Calculated properties

compound, symmetry, case, measured, method, remark, result
potassium magnesium arsenide (KMgAs), "P4/nmm, No. 129", -, -, DFT-HSE06, -, calculated bandgap 1.94 eV
rock-salt niobium carbide, -, -, -, DFT-r2SCAN, -, "relative spread of the superconducting gap over the Fermi surface (r2SCAN, with any SOC correction) 28 %; intrinsic London penetration depth from r²SCAN, with any correction for spin-orbit coupling 36 nm; r2SCAN superconducting coherence length in the clean limit, including any spin-orbit correction 33 nm; λep⟨(ħω)²⟩ in r²SCAN, including any correction for spin–orbit coupling 1353 meV²; ω_log 24.8 meV"
Sr-Mg-Ga compound SrMgGa4, "P6/mmm, No. 191", -, -, DFT-r2SCAN, -, root mean square Fermi velocity 8.79 10⁵ m/s; plasma frequency ωp along a 7.32 eV; plasma frequency along the b axis 7.32 eV; c-axis plasma frequency 4.69 eV
Mn2V3O8, C2/m, -, -, r2SCAN+U, -, formation enthalpy -2.35 eV per atom
tantalum niobium carbide (Ta4Nb2C5), "C2/m, No. 12", -, -, DFT-r2SCAN, -, formation enthalpy -0.71 eV per atom
yttrium lead telluride (Y2PbTe), "I4_1/amd, No. 141", -, -, r2SCAN+rVV10, -, ρ 7.09 g/cm³; formation energy with respect to competing phases -25 meV/atom; energy of cohesion 4.80 eV per atom; DOS at EF 0.14 per eV per atom
B2 ScRh, Pm-3m, -, "formation enthalpy -189 kJ/mol, or -0.979 eV/atom", DFT-r2SCAN, -, formation enthalpy -1.07 eV per atom
calcium copper fluoride (CaCuF4), "I4/mcm, No. 140", -, -, Boltzmann equation in the hybrid HSE06, -, HSE06 BTE fraction of phonon thermal conductivity arising from intermode tunneling at 300 K 12.00 %; mode-averaged phonon linewidth normalized by frequency at 300 K with the HSE06 hybrid functional 3.3 %
RbAgGeF6, "P312, No. 149", -, -, r2SCAN+rVV10, -, formation enthalpy -2.52 eV per atom
CsAlF4 (cesium tetrafluoroaluminate), "P-62m, No. 189", -, -, DFT-r2SCAN, -, formation enthalpy -3.65 eV per atom
sodium chromium telluride (NaCr2Te4), "P2/m, No. 10", -, -, DFT-r2SCAN, -, ρ 5.24 g/cm³; formation energy with respect to competing phases 7 meV/atom; energy of cohesion 3.04 eV per atom; DOS at EF 0.24 per eV per atom
Zr-Ti-Zn compound ZrTiZn2, "Fm-3m, No. 225", -, -, DFT-r2SCAN, -, maximum local magnetic moment 0.53 Bohr magnetons; magnetization 0.00 T; modulus of the electron spin polarization P(EF) 0.00 %; magnetic energy difference ΔE = E_other − EFM (lowest-energy other order) -4 meV per magnetic atom
bismuth gallium oxide (Bi5Ga2O12), "C2/m, No. 12", -, -, DFT-r2SCAN, -, width of the photon-energy interval showing hyperbolic behaviour 0.00 eV; C* 12; CIE 1976 lightness (L*) 55; CIE a* -3; CIELAB yellow-blue coordinate b* 11; lowest principal plasma energy 0.57 eV
chalcopyrite silver gallium sulfide, "I-42d, No. 122", -, -, "AMSET without the carriers' screening of phonons (r2SCAN's bands fitted to HSE06's, with spin-orbit coupling)", -, AMSET-calculated hole mobility μh at 600 K 6 cm²/Vs; maximum p-type power factor at 600 K from AMSET 10.2 μW/(cm K²); AMSET thermopower at 600 K for 10¹⁹ cm⁻³ hole doping 481 μV/K; maximum p-type thermoelectric figure of merit at 600 K (assumed κL) 0.42; second-best-axis μp at 600 K computed with AMSET 6 cm²/Vs; intrinsic hole–polar-phonon scattering rate at 600 K 206.3 per ps
delafossite copper scandium oxide, "R-3m, No. 166", -, -, DFT-PBEsol, -, bulk modulus B 149 GPa
hafnium tantalum aluminum carbide (Hf3TaAl2C2), "P3m1, No. 156", -, -, isotropic Eliashberg theory in r2SCAN, -, isotropic Eliashberg Tc 0.0 K
yttrium gallium oxide (Y3GaO), "Pnma, No. 62", "wavelength: 555, thickness: 200", -, DFT-r2SCAN, -, CIELAB yellow-blue coordinate b* 5; C* 5; planar-surface αs 53 %; visible light transmission (VLT) at 200 nm film thickness 0.00 %; width of the photon-energy interval showing hyperbolic behaviour 0.00 eV; reflectance difference between polarizations at 555 nm 10 points
titanium thallium nitride (Ti3TlN), "Cmcm, No. 63", -, -, "the bands' velocities (r2SCAN, with PBEsol's spin-orbit correction)", -, "unscreened plasma frequency (r2SCAN, spin-orbit corrected where applicable) 3.06 eV"
Tb-Mg-Co compound Tb2Mg3Co2, "Cmmm, No. 65", -, -, DFT-r2SCAN, 4f moments left out, total magnetic moment per atom 0.00 μB per atom
SrGaGeH, "P3m1, No. 156", -, -, r2SCAN+rVV10, -, "κ_lat along the a axis at 300 K from the phonon Boltzmann equation in r2SCAN 10.81 W/mK; BTE-calculated b-direction phonon thermal conductivity κph at 300 K in r2SCAN 10.81 W/mK; c-axis κ_lat at 300 K from first-principles Boltzmann transport (r²SCAN) 6.67 W/mK; r2SCAN BTE mean free path Λ50 at 50% thermal conductivity accumulation at 300 K 30.6 nm; directionally averaged lattice thermal conductivity κl at 300 K for a monoisotopic composition (Peierls–Boltzmann equation, r2SCAN) 9.74 W/mK; relative weight of four-phonon processes in the scattering of heat-conducting phonons at 300 K (r2SCAN Boltzmann transport) 8.6 %"
Pt5CdP, P4/mmm, -, -, "r2SCAN, from the optical spectrum", -, Drude plasma frequency 4.40 eV
sodium zinc germanide (NaZnGe), "Imm2, No. 44", -, -, anisotropic Eliashberg theory in PBEsol, -, superconducting critical temperature Tc (anisotropic Migdal–Eliashberg) 2.8 K
Li-Sr-Al compound LiSr3Al, "Cmcm, No. 63", -, -, r2SCAN+rVV10, -, width of the photon-energy interval showing hyperbolic behaviour 0.00 eV; C* 12; CIE 1976 lightness (L*) 73; CIE a* 11; CIELAB yellow-blue coordinate b* 3; lowest principal plasma energy 2.18 eV
VS (vanadium monosulfide), "P6_3/mmc, No. 194", "temperature: 300, mass of: S, mass: 139.0", -, "Boltzmann equation in r2SCAN, with S's mass set to 139", -, "mean phonon Γ/ω at 300 K (r2SCAN BTE, atomic mass of one species altered) 0.57 %; share of κ_lat due to interband phonon tunnelling at 300 K (r2SCAN, Boltzmann equation, mass substitution on one element) 0.46 %; four-phonon scattering fraction for heat-carrying modes at 300 K from the Boltzmann transport equation with r2SCAN and an altered atomic mass for one element 9.1 %; κ-weighted median phonon MFP at 300 K with mass substitution on one element (Boltzmann transport, r2SCAN meta-GGA) 40.9 nm"
1T-titanium ditelluride, "P-3m1, No. 164", -, -, "r2SCAN, intrinsic part, bands filled at 300 K", -, collinear spin Hall conductivity from r2SCAN with spins parallel to the spin current 86 ħ/e S/cm; spin Hall conductivity σSH from the r2SCAN meta-GGA -74 ħ/e S/cm
(211)-oriented L12 LuGa3 surface, -, -, -, DFT-r2SCAN, -, E_vac − EF 3.96 eV
yttrium gallium oxide (Y4Ga2O9), "P2_1/c, No. 14", -, -, r2SCAN+rVV10, -, calculated bandgap 4.21 eV
BaPbCl2F2, "P4/nmm, No. 129", -, -, r2SCAN+rVV10, -, total magnetic moment per atom 0.00 μB per atom
Bi24O33(PO4)2, "P222, No. 16", -, -, DFT-r2SCAN, without LO-TO splitting, maximum zone-center phonon frequency (no LO-TO splitting) 973 cm^-1
RbV(HPO3)2, "Cmc2_1, No. 36", -, -, r2SCAN+U, -, shear modulus of elasticity 28 GPa; tensile modulus 70 GPa
D019 Mn3Ga, P63/mmc, -, "Mn3Ga (tetragonal, I4/mmm): density 7184 kg/m³ (300 K, from X-ray cell)", DFT-r2SCAN, -, ρ 6.70 g/cm³; formation energy with respect to competing phases 19 meV/atom; energy of cohesion 3.28 eV per atom; DOS at EF 0.59 per eV per atom
Ti2Si2O7, "C2/m, No. 12", -, -, r2SCAN+U, -, mean atomic volume 11.1 Å3/atom